Computed values

At the PET-OMat-S (machine-learned potential) level, PtHg2 (Fm-3m) shows a bulk modulus K of 83 GPa. At the PBE+D3(BJ) level, vanadium diselenide (P-3m1) (remark: not the ground state) shows a bulk modulus K of 41 GPa. In the lab, it shows a bulk modulus of 46.5 GPa (1T trigonal, 300 K, high-pressure powder x-ray diffraction). At the MACE-MPA-0 (machine-learned potential) level, MnFeNi (Imm2) shows a bulk modulus K of 125 GPa. At the GGA-PBEsol level, Ac2ZnHg (Fm-3m) shows a bulk modulus K of 50 GPa.